First-principles data

Q: What does a Pourbaix diagram (r²SCAN, with tabulated energies of ions and oxides) give for Hf₅Zr₂N₂ (space group C2/m, monoclinic) (pH: 7)?
A: The driving force to decompose in water at pH 7 and 0 V is 4.25 eV per atom, the share of its atoms other than O and H that dissolve or leave as gas at pH 7 and 0 V is 22 % and the volume of the solids with oxygen that it turns into at pH 7 and 0 V, over its own is 1.5.